Formula & Space group & System & expt. & Theory & Result \\
\hline
Ga2PAs & Pm & +2.4% biaxial strain in the (010) plane, other dimensions held & unstrained Ga2PAs (alloy, F-43m): band gap 2.0 eV (300 K) & LDA & calculated band gap 0.59 eV \\
K2ZnZrSe4 & F-43m & - & - & GGA-PBE & volume 44.7 Å³ per atom \\
Co3Fe & P-3m1 & - & - & GGA-PBE & mean Fermi velocity 2.635 10⁵ m/s; spin polarisation near the Fermi level -64.56 %; largest spin moment on one atom 2.383 μB; Drude plasma energy (mean over directions) 5.598 eV; Drude plasma energy (in the basal plane) 5.615 eV; Drude plasma energy (along c) 5.564 eV \\
Cd2SeSO8 & Amm2 & +1.6% biaxial strain in the (001) plane & - & GGA-PBE & calculated band gap 2.03 eV \\